Simulation summary

According to PET-OMat-S (machine-learned potential), chalcopyrite CuSe₂Tl (at the lattice parameters of CuInSe₂) (remark: without LO-TO splitting) has a highest phonon wavenumber at q = 0 (without LO–TO splitting) of 207 cm⁻¹.
At the DFT (PBEsol) level, CuBTe2 in I-42d (remark: without LO-TO splitting) shows a highest phonon wavenumber at q = 0 (without LO–TO splitting) of 532 cm⁻¹.
At the DFT-LDA level, rock-salt SnTe in Fm3̄m (remark: doubtful; without LO-TO splitting) shows a highest phonon wavenumber at q = 0 (without LO–TO splitting) of 17 cm⁻¹. When it is measured, the zone-centre TO phonon is 3.2 meV (rock salt, 4 K).
According to rVV10, AsBi₃Se₆ in R3m ((0001)-plane biaxial strain: +2%) (remark: without LO-TO splitting) has a highest phonon wavenumber at q = 0 (without LO–TO splitting) of 182 cm⁻¹.
According to DFT (PBEsol), Ag₂HgS₂Se₂Si in Fmm2 (remark: without LO-TO splitting) has a highest phonon wavenumber at q = 0 (without LO–TO splitting) of 464 cm⁻¹.
According to GAM, CuGaHg₂Se₄ in I4̄ ([110], [001] shear strain component = +0.75%) (remark: without LO-TO splitting) has a highest phonon wavenumber at q = 0 (without LO–TO splitting) of 206 cm⁻¹.
According to r2SCAN+rVV10, F₃W in C2/m ((001)-plane biaxial strain: +1.6%) (remark: without LO-TO splitting) has a highest phonon wavenumber at q = 0 (without LO–TO splitting) of 596 cm⁻¹.
At the r2SCAN meta-GGA level, CdPb2SeTe2 in I-4m2 (on the lattice of CdHg2SeTe2) (remark: without LO-TO splitting) shows a highest phonon wavenumber at q = 0 (without LO–TO splitting) of 196 cm⁻¹.
At the Stillinger-Weber (force field) level, STe₄Zn₅ in Imm2 (remark: without LO-TO splitting) shows a highest phonon wavenumber at q = 0 (without LO–TO splitting) of 411 cm⁻¹.
According to PET-OMat-S (machine-learned potential), B₂NiPt in Pmn2₁ (remark: without LO-TO splitting) has a highest phonon wavenumber at q = 0 (without LO–TO splitting) of 686 cm⁻¹.
At the r2SCAN meta-GGA level, Cd₃O₅Sr₂ in Cmmm (remark: without LO-TO splitting) shows a highest phonon wavenumber at q = 0 (without LO–TO splitting) of 586 cm⁻¹.
At the r2SCAN meta-GGA level, MgAuZn2 in I4/mmm (on the lattice of MgPdZn2) (remark: without LO-TO splitting) shows a highest phonon wavenumber at q = 0 (without LO–TO splitting) of 296 cm⁻¹.
At the PET-OMat-S (machine-learned potential) level, Au₆Hg₂Pt₃Zn in Cmm2 ((100)-plane biaxial strain: -1%) (remark: without LO-TO splitting) shows a highest phonon wavenumber at q = 0 (without LO–TO splitting) of 157 cm⁻¹.
According to DFT (PBEsol), C₄Ge₃Sn in Pm (remark: without LO-TO splitting) has a highest phonon wavenumber at q = 0 (without LO–TO splitting) of 1113 cm⁻¹.
According to PET-OMAD-S (machine-learned potential), Hf2Ga in I4/mmm (remark: without LO-TO splitting) has a highest phonon wavenumber at q = 0 (without LO–TO splitting) of 164 cm⁻¹.
At the r2SCAN meta-GGA level, monoclinic O₃Y₂ in C2/m (remark: without LO-TO splitting) shows a highest phonon wavenumber at q = 0 (without LO–TO splitting) of 612 cm⁻¹. As measured, O3Y2 (Ia-3) has a highest zone-centre phonon of 592 cm⁻¹ (powder, Raman).
According to DFT (PBEsol), Au₂CuSn in R3m ((101̄0)-plane biaxial strain: -0.5%) (remark: without LO-TO splitting) has a highest phonon wavenumber at q = 0 (without LO–TO splitting) of 193 cm⁻¹.
At the DFT (PBEsol) level, Ti3C2N in P-3m1 (remark: without LO-TO splitting) shows a highest phonon wavenumber at q = 0 (without LO–TO splitting) of 697 cm⁻¹.
According to r2SCAN meta-GGA, CuPS₃ in P4₂/mnm (at 2 GPa) (remark: without LO-TO splitting) has a highest phonon wavenumber at q = 0 (without LO–TO splitting) of 580 cm⁻¹.
At the r2SCAN meta-GGA level, Cd3BeS2Te2 in R3m (remark: without LO-TO splitting) shows a highest phonon wavenumber at q = 0 (without LO–TO splitting) of 575 cm⁻¹.
According to r2SCAN meta-GGA, C₅Mo₂Si₃ in R3m (-1% uniaxial deformation along [0001]) (remark: without LO-TO splitting) has a highest phonon wavenumber at q = 0 (without LO–TO splitting) of 814 cm⁻¹.
According to r2SCAN meta-GGA, Al₃PtRhRu in Amm2 ((001)-plane biaxial strain: -3%) (remark: without LO-TO splitting) has a highest phonon wavenumber at q = 0 (without LO–TO splitting) of 397 cm⁻¹.
At the DFT (PBEsol) level, AlSc₂Ti in Fm3̄m (remark: without LO-TO splitting) shows a highest phonon wavenumber at q = 0 (without LO–TO splitting) of 281 cm⁻¹.
According to DFT (PBEsol), CdO₄Zn₃ in R3̄m (remark: without LO-TO splitting) has a highest phonon wavenumber at q = 0 (without LO–TO splitting) of 502 cm⁻¹.